formula, symmetry, system, experiment, theory, remark, result
rhombohedral BiSbTe3, "R3m, #160", "two-dimensional structure, 1-layer", -, PBE+D3, -, electron affinity 4.09 eV
hcp Re, P63/mmc, "(10-10) surface, 11.9 Å film", "work function 5.1 eV ((10-10) face, textured ribbon)", r²SCAN, -, vacuum work function 4.69 eV
orthorhombic Mo2WTaSe8, "Pmm2, #25", "neutral Ta-on-Mo antisite (Ta(Mo)) (site 2 of 2), 24-atom cell, chemical potentials of the pure elements", -, r2SCAN+rVV10, doubtful: it includes the strain energy of another functional's geometry, E_f -0.35 eV
zinc-blende HgTe, -, -, volume 33.50 Å³/atom (diffraction), GGA-PBEsol, -, mean atomic volume 34.5 Å³/atom
Cd2HgZnTe4, C2, -, -, GGA-PBE, doubtful: the gap is so narrow that the bands may be inverted, average electron effective mass 0.03 m_0
monoclinic As2Se3, "C2/m, #12", "two-dimensional structure, 1-layer", -, HSE06@PBE, -, E_vac − E_VBM 5.42 eV
triclinic Ga2BSbP2, "P1, #1", -, -, r²SCAN, -, average electron effective mass 0.27 m_0
Pb2SSe, P4mm, "(110) surface, 9.2 Å film", -, HSE, -, E_vac − E_VBM 4.75 eV